Calculated properties

| crystal | symmetry | case | lab value | method | remark | result |
|---|---|---|---|---|---|---|
| YAlN$_{2}$ | P$\bar{4}$m2 | neutral $\mathrm{Al_{Y}}$ defect, supercell of 32 atoms | - | TASK | - | computed widest gap near the Fermi level 2.561 eV; computed gap between filled and empty levels 2.561 eV |
| ScAgP$_{2}$Se$_{6}$ | - | 2D form | - | HSE06 hybrid DFT | - | computed widest gap near the Fermi level 2.736 eV; computed gap between filled and empty levels 2.736 eV |
| CaO4Cl2 | - | sheet | - | DFT (PBEsol) | - | computed widest gap near the Fermi level 2.873 eV; computed gap between filled and empty levels 2.873 eV |
| Ba$_{3}$YSb$_{3}$ | C2/c | neutral $\mathrm{v_{Sb}}$ defect (next to 2 Y), supercell of 28 atoms | - | HSE06 hybrid DFT | - | computed widest gap near the Fermi level 0.435 eV; computed gap between filled and empty levels 0.000 eV |
| Ga$_{7}$As$_{6}$Sb | I$\bar{4}$m2 | - | - | HSE06 hybrid DFT | - | computed widest gap near the Fermi level 1.030 eV; computed gap between filled and empty levels 1.030 eV |
| α-Y$_{2}$NCl$_{3}$ | - | neutral $\mathrm{v_{N}}$ defect, supercell of 24 atoms | - | HSE06 hybrid DFT | - | computed widest gap near the Fermi level 2.109 eV; computed gap between filled and empty levels 0.680 eV; net spin moment of the cell 1 μB; largest spin moment on one atom 0.098 μB |
| monoclinic aluminum niobate | - | $\mathrm{S_{O}}$ defect (site 1 of 4), 1 out of 32 | - | HSE06 hybrid DFT | - | computed widest gap near the Fermi level 4.092 eV; computed gap between filled and empty levels 4.092 eV |
| Mg2Cd3S2Se3 | Cm | - | - | HSE06 hybrid DFT | - | computed widest gap near the Fermi level 2.137 eV; computed gap between filled and empty levels 2.137 eV |
| thortveitite-type indium germanate | - | $\mathrm{Mn_{Ge}}$ defect, 1 out of 6 | undoped In2Ge2O7 (C2/m): band gap 4.43 eV | DD-PBE0 | - | computed widest gap near the Fermi level 3.733 eV; computed gap between filled and empty levels 3.733 eV; net spin moment of the cell 3 μB; largest spin moment on one atom 2.560 μB |
| Ge$_{2}$S$_{3}$Se | Cm | $\mathrm{I_{Se}}$ defect, with 25% iodine | - | r²SCAN+D3(BJ) | - | computed widest gap near the Fermi level 1.373 eV; computed gap between filled and empty levels 0.000 eV |
| Mg$_{2}$GaPN$_{4}$ | Pmn2$_{1}$ | $\mathrm{Cu_{Mg}}$ defect, with 25% copper | - | HSE06 hybrid DFT | - | computed widest gap near the Fermi level 1.767 eV; computed gap between filled and empty levels 1.434 eV; net spin moment of the cell 1 μB; largest spin moment on one atom 0.646 μB |
| Cd$_{3}$Hg$_{3}$SeTe$_{5}$ | Cm | $\mathrm{S_{Te}}$ defect (site 4 of 5), with 20% sulfur | - | mBJ | - | computed widest gap near the Fermi level 0.614 eV; computed gap between filled and empty levels 0.614 eV |
| Ga$_{2}$SiTe | I$\bar{4}$2d | neutral $\mathrm{v_{Ga}}$ defect, supercell of 64 atoms | - | r2SCAN meta-GGA | - | computed widest gap near the Fermi level 0.494 eV; computed gap between filled and empty levels 0.000 eV |
| disilicon dinitride oxide (Si$_{2}$N$_{2}$O) | Cmc2$_{1}$ | - | - | mBJ | - | computed widest gap near the Fermi level 6.878 eV; computed gap between filled and empty levels 6.878 eV |
| CaGe$_{2}$O$_{5}$ | P$\bar{1}$ | - | - | Hartree-Fock | - | computed widest gap near the Fermi level 13.89 eV; computed gap between filled and empty levels 13.89 eV |
| gallium(II) sulfide (GaS) | C2/m | - | GaS (phase not stated): band gap 2.5 eV (indirect, bulk) | r²SCAN+D3(BJ) | - | computed widest gap near the Fermi level 2.266 eV; computed gap between filled and empty levels 2.266 eV |
| Ba$_{2}$AuO$_{2}$Br | R$\bar{3}$m | $\mathrm{S_{Br}}$ defect, 1 out of 4 | - | DD-RSH-CAM | doubtful: the run may have ended in a false, metastable or unconverged electronic or spin state | computed widest gap near the Fermi level 3.866 eV; computed gap between filled and empty levels 0.000 eV |
| InGaPSb | P3m1 | - | - | HSE06 hybrid DFT | - | computed widest gap near the Fermi level 0.646 eV; computed gap between filled and empty levels 0.646 eV |
| Cd$_{2}$HgZnSe$_{4}$ | Amm2 | neutral $\mathrm{v_{Hg}}$ defect, supercell of 32 atoms | - | HSE06 hybrid DFT | doubtful: the moment doesn't fit the electron count, so bands are partly filled on this k-mesh | computed widest gap near the Fermi level 0.981 eV; computed gap between filled and empty levels 0.000 eV; net spin moment of the cell 1.747 μB; largest spin moment on one atom 0.255 μB |
| Ba4PBiO | I4mm | Sb substituting for Bi, 1 in 5 | - | B3PW91 | - | computed widest gap near the Fermi level 1.626 eV; computed gap between filled and empty levels 1.626 eV |
| InAlP$_{2}$ | Cm | neutral $\mathrm{P_{In}}$ defect (site 1 of 3), supercell of 36 atoms | Al0.5In0.5P (alloy, F-43m): smallest direct gap 2.69 eV (film, 5 K) | HSE06 hybrid DFT | doubtful | computed widest gap near the Fermi level 1.056 eV |
| orthorhombic cesium lead chloride | Pnma | - | - | HSE06 hybrid DFT | - | computed widest gap near the Fermi level 3.249 eV; computed gap between filled and empty levels 3.249 eV |
| Cd$_{2}$SSe | Pmm2 | neutral $\mathrm{v_{S}}$ defect (site 2 of 2), supercell of 24 atoms | - | HSE06 hybrid DFT | - | computed widest gap near the Fermi level 1.741 eV; computed gap between filled and empty levels 1.741 eV |
| barium cobalt tantalate (Ba$_{3}$CoTa$_{2}$O$_{9}$) | P$\bar{3}$m1 | $\mathrm{Zr_{Ta}}$ defect, 1 out of 4 | - | HSEsol | doubtful | computed widest gap near the Fermi level 2.268 eV |